Computed values

Formula & Symmetry & System & Method & Remark & Result & experiment \\
\hline
simple cubic tin & - & initialized in Pm-3m symmetry & DFT-LDA & - & average volume per atom 27.0 Å^3/atom & Sn (I41/amd): volume 27.05 Å³/atom (diffraction) \\
CoFeCeGe$_2$ & I-4m2 & - & revPBE & - & calculated band gap 0.00 eV & - \\
Cu$_3$Co & Cmmm & (001) biaxial strain, ε = +1.5% & DFT (PBEsol) & - & maximum atom-resolved spin moment 1.351 Bohr magnetons; elastic strain energy 4.916 meV/atom; mean in-plane normal stress in the tension-positive convention 4.835 GPa & - \\
GaAlCu$_2$Co$_2$As$_2$ & Pm & +2.4% equibiaxial strain in (100), other strain components zero & r2SCAN meta-GGA & - & electronic density of states near the Fermi level (within about 0.2 eV) 0.403 states/eV per atom & - \\
6H-silicon carbide & P6$_3$mc & - & non-SCC DFTB (tight binding) & - & relative total energy (R3m phase taken as zero) -0.32 meV/atom & - \\
titanium dioxide-II & - & uniaxially strained by +1% along [010] & GFN1-xTB (tight binding) & - & harmonic average of the effective mass of holes over crystal directions 1.076 m₀; elastic strain energy 0.429 meV/atom; uniaxial stress (tension positive) 1.585 GPa & unstrained TiO2 (anatase, I41/amd): hole mass 0.8 m_e (298 K) \\
Zr$_2$SrBaO$_6$ & I-42m & - & DFT (PBE) & - & electron effective mass 0.72 m₀ & - \\
NbTaSrLi$_2$O$_7$ & I4mm & uniaxially strained by -2% along [001] & MACE-MPA-0 (machine-learned potential) & - & elastic strain energy 1.305 meV/atom; uniaxial stress (tension positive) -1.686 GPa & - \\
Zn$_4$Mg$_3$O$_7$ & R3m & R3m atomic arrangement with 43% mixed pairs & SevenNet-l3i5 (machine-learned potential) & - & ΔE$_f$ -1.94 eV per atom & - \\
C & - & sheet, -2% uniaxial strain in its plane, at right angles to a shortest lattice vector & PET-MAD-S 1.6 (machine-learned potential) & - & elastic strain energy 9.955 meV/atom; uniaxial stress as force per unit width (positive for tension) -6.202 N/m & - \\
trigonal selenium & - & - & PET-MAD-S 1.6 (machine-learned potential) & - & bulk modulus 8 GPa & bulk modulus 7.9 GPa (298 K, isothermal, crystalline) \\
Zr5Te2Se2 & C2/m & +2% biaxial strain in the (100) plane & DFT-LDA & - & lattice parameter along the a axis 14.61 Å; lattice constant b 3.767 Å; lattice constant c 10.29 Å; crystallographic density D$_x$ 7.046 g/cm³; nearest-neighbor distance averaged over all atoms 2.779 Å; smallest first-neighbour distance of selenium 2.723 Å & - \\
breithauptite (nickel antimonide) & - & P63/mmc symmetry prior to optimization & DFT (PBEsol) & - & average volume per atom 16.8 Å^3/atom & volume 17.28 Å³/atom (diffraction) \\
MoWO5 & I4mm & at 10 GPa & DFT (PBE) & - & lattice parameter along the a axis 5.245 Å; lattice constant c 8.458 Å; crystallographic density D$_x$ 5.135 g/cm³; nearest-neighbor distance averaged over all atoms 1.848 Å; smallest first-neighbour distance of oxygen 1.804 Å; longest O bond length in the first coordination shell 1.882 Å & - \\
barium iron niobate (Ba$_2$FeNbO$_6$) & P4/mmm & (001) biaxial strain, ε = +1.5% & revTPSS & not the ground state & magnetic moment per atom 0.43 Bohr magnetons per atom & - \\
GaIn$_3$N$_4$ & C2/m & (001) biaxial strain, ε = +0.8% & PET-MAD-S 1.6 (machine-learned potential) & - & elastic strain energy 1.641 meV/atom; mean in-plane normal stress in the tension-positive convention 2.717 GPa & - \\